First-principles data

* TaRhCuGa (F-43m): r2SCAN+SOC (remark: doubtful: it includes the strain energy of another functional's geometry) formation energy -0.35 eV atom⁻¹
* V14WMo (Cmmm), neutral antisite tungsten on the vanadium sublattice (site 2 of 6), 32-atom supercell: optB88-vdW density of electronic states g(E) within roughly 0.4 eV on either side of the Fermi level 1.426 states/eV per atom
* In2Al2NP3 (P3m1), (11-20) surface, 7.7 Å film: r2SCAN+D4 conduction band minimum below the vacuum level 4.15 eV
* BaAl2S2Se2 (Cccm), sulfur-site oxygen, 1 in every 8 substituted: PBEsol substitutional energy -2.03 eV
* Ir4As4TeSe3 (R3): PBEsol νH 0.249, vL (polycrystal) 5.270 km s⁻¹, shear sound speed (polycrystalline) 3.045 km s⁻¹, Debye temperature from elastic wave velocities 383.7 K
* (11-20)-oriented Sn2AsTe surface (R3m), film thickness 6.1 Å: HSE06 (remark: doubtful: it includes the strain energy of another functional's geometry) surface energy γ 0.34 J m⁻²
* MgSc2HfO6 (R3), neutral scandium vacancy (site 1 of 2), 40-atom cell, μi = μi(pure element): PET-OMat-S (machine-learned potential) formation energy E_f 12.40 eV
* W2TiMoSe8 (Pmm2), selenium-site bromine (next to 1 Mo and 2 W), 1 in every 16 substituted: HSE06 density of electronic states g(E) within roughly 0.4 eV on either side of the Fermi level 0.213 states/eV per atom
* (111)-oriented SrTl3 surface (Pm-3m), film thickness 8.4 Å: PET-MAD-S 1.6 (machine-learned potential) surface energy γ 0.46 J m⁻²
* In2Al3GaAs4Sb2 (P1): TASK harmonic mean of the directional hole effective masses 0.203 m_0
* MgZn3S4 (P-43m): HSE06 calculated maximum gap around the Fermi energy 3.583 eV, calculated electronic gap between occupied and empty levels 3.583 eV; vs lab value: Zn0.75Mg0.25S (alloy, P63mc): band gap = 3.95 eV (film, 300 K, optical transmission)
* (10-10)-oriented Rb2NaIrBr6 surface (P-3m1), film thickness 19.1 Å: r2SCAN+SOC surface energy γ 0.11 J m⁻²
* Ba6Mg2In (Fmmm), neutral barium vacancy (next to 9 Ba, 2 In and 2 Mg), 27-atom supercell: LDA density of electronic states g(E) within roughly 0.4 eV on either side of the Fermi level 0.962 states/eV per atom
* Al8P6AsSb (Amm2), neutral interstitial hydrogen atom, 32-atom cell, μi = μi(pure element): r2SCAN+SOC (remark: doubtful: it includes the strain energy of another functional's geometry) formation energy E_f 2.13 eV
* vesignieite (BaH2Cu3V2O10) (C2/m): r2SCAN (remark: not the ground state) maximum atom-resolved spin moment 0.714 μB
* KAgRuF6 (P312), neutral interstitial helium atom, 27-atom supercell: r2SCAN maximum host-atom displacement 0.347 Å
* NaMoTl2F6 (Fm-3m), thallium-site indium, 1 in every 6 substituted: PBEsol+DMFT largest paramagnetic-state d-shell local moment at long times 2.858 μB, largest unscreened (instantaneous) d-shell local moment 2.956 μB
* TiSi2-type RuAl2: SCAN (remark: doubtful: it includes the strain energy of another functional's geometry) formation energy -0.84 eV atom⁻¹
* (001)-oriented Fe3Ni8 surface (C2/m), film thickness 8.6 Å: HSE12s WF 3.85 eV
* Ti4CoSn (P4/mcc): PET-OMat-S (machine-learned potential) Voigt–Reuss–Hill shear modulus 35.05 GPa, isotropic Young's modulus in the Voigt–Reuss–Hill (VRH) scheme 94.91 GPa, elastic stiffness constant C11 147.6 GPa, elastic stiffness constant C12 113.9 GPa, elastic stiffness constant C13 61.90 GPa, elastic stiffness constant C33 204.8 GPa
* Sr2CaAu2 (P4/mbm), neutral antisite strontium on the calcium sublattice, 40-atom supercell: PBEsol density of electronic states g(E) within roughly 0.4 eV on either side of the Fermi level 0.579 states/eV per atom
* zinc-blende InP (F-43m): MACE-MPA-0 (machine-learned potential) bulk elastic modulus 69 GPa; vs lab value: bulk modulus = 71 GPa (from measured elastic constants)
* Ba3Sr3Ir3AlGa2 (Cm): HSE06 density of electronic states g(E) within roughly 0.4 eV on either side of the Fermi level 0.667 states/eV per atom, mixing energy relative to BaSrIrGa and BaSrIrAl in the R3m structure -2.606 meV/atom
* Zn3PBrI2 (Pm), neutral iodine vacancy (3-fold site), 28-atom cell, μi = μi(pure element): r2SCAN+D3(BJ)-ATM formation energy E_f 3.44 eV
* (11-20)-oriented LaIrSbO6 surface (P312), film thickness 5.3 Å: HSE06 calculated E_gap 2.01 eV
* B3Si (Imma), Fe substituting for Si (site 1 of 2), 1 in 8: PBEsol substitutional energy 2.58 eV
* Ti2TaNbC4 (Pmm2), N substituting for C (site 4 of 4), 1 in 16: mBEEF density of electronic states g(E) within roughly 0.4 eV on either side of the Fermi level 0.285 states/eV per atom
* Mg3Ga2Si3N8 (P-4), gallium-site tin (site 1 of 2), 1 in every 4 substituted: r2SCAN substitutional energy 3.53 eV
* K3B6O10Cl (R3m): HSE06 a-axis length 10.08 Å, lattice parameter c 8.961 Å; vs lab value: a = 10.062, c = 8.836 Å (293 K, diffraction)
* Ta5VCN5 (P3m1), vanadium-site tin, 1 in every 4 substituted: r2SCAN substitutional energy 5.56 eV
* Ca2AuO2Br (R-3m): WC (remark: doubtful) harmonic mean of the directional hole effective masses 7.227 m_0
* Sr2Ca2La4In7Sn (R-3m), well-separated dopants: HSE06 density of electronic states g(E) within roughly 0.4 eV on either side of the Fermi level 0.509 states/eV per atom